| Crystal | Symmetry | Case | lab value | Method | Remark | Result |
|---|---|---|---|---|---|---|
| NbMo3 | P4/mmm | - | - | DFT (PBEsol) | - | ρ0λ averaged over transport directions 7.489 10⁻¹⁶ Ω m²; ρλ perpendicular to the c-axis 7.443 10⁻¹⁶ Ω m²; c-axis resistivity–mean free path product 7.583 10⁻¹⁶ Ω m²; Poisson's ratio (Voigt–Reuss–Hill average) 0.310; longitudinal acoustic velocity (polycrystalline average) 6.361 km s⁻¹; polycrystalline transverse sound velocity 3.335 km s⁻¹ |
| Hf2CN | P4/mmm | - | - | DFT (PBEsol) | - | volume 11.8 Å^3/atom |
| tetragonal TaNb₂ | I4/mmm | - | - | DFT (r2SCAN) | - | bulk modulus K 185 GPa |
| cubic CuBr | Fm3̄m | - | CuBr (F-43m): band gap 3.0 eV (approximate) | r2SCAN+rVV10 | - | calculated band gap 0.59 eV |
| cubic BAs | F4̄3m | -1.5% biaxial strain parallel to (001) | - | PBE+D4 | - | conduction-band effective mass 0.29 mₑ |
| B1 CaSe | - | -1% biaxial strain parallel to (001) | - | PBE+D3 | - | E_strain 2.147 meV per atom; ⟨σ∥⟩ (tension positive) -1.414 GPa |
| rock-salt HfN | Fm3̄m | 5 GPa | HfN (Fm-3m) at ambient pressure: volume 11.53 Å³/atom (diffraction) | DFT-LDA | - | volume 10.9 Å^3/atom |
| tetragonal Nb₂CN | P4/mmm | - | - | DFT-LDA | - | elastic modulus C33 742.8 GPa; elastic modulus C44 149.5 GPa; Poisson's ratio (Voigt–Reuss–Hill average) 0.257; longitudinal acoustic velocity (polycrystalline average) 8.546 km s⁻¹; polycrystalline transverse sound velocity 4.887 km s⁻¹; elastic Debye temperature θD 736.3 K |
| pyrite-type NiAs₂ | Pa3̄ | - | - | DFT (PBEsol) | - | heat of formation -0.27 eV per atom |
| cubic TiCuAl | F4̄3m | - | - | SevenNet-0 (machine-learned potential) | - | longitudinal acoustic velocity (polycrystalline average) 5.653 km s⁻¹; polycrystalline transverse sound velocity 2.603 km s⁻¹; elastic Debye temperature θD 344.0 K |
| rock-salt CaO | Fm-3m | - | band gap 7.0 eV | DFT (PBEsol) | - | calculated band gap 3.53 eV |
| tetragonal Cu₃NbS₄ | I4̄2m | - | Cu3NbS4 (P-43m): volume 20.80 Å³/atom (294 K, diffraction) | PET-MAD-S 1.6 (machine-learned potential) | - | volume 18.6 Å^3/atom |
| cubic perovskite CsCaBr₃ | Pm3̄m | - | - | DFT (PBEsol) | - | conduction-band effective mass 0.33 mₑ |
| Al2SbP | P-4m2 | - | - | PET-OMat-S (machine-learned potential) | - | volume 25.2 Å^3/atom |
| CdHgS2 | P-4m2 | - | - | DFT (PBEsol) | without LO-TO splitting | highest phonon wavenumber at q = 0 (without LO–TO splitting) 279 cm⁻¹ |
| PtCuAl3 | P3m1 | - | - | DFT (PBEsol) | - | resistivity ρ at 300 K 8.6 uOhm cm |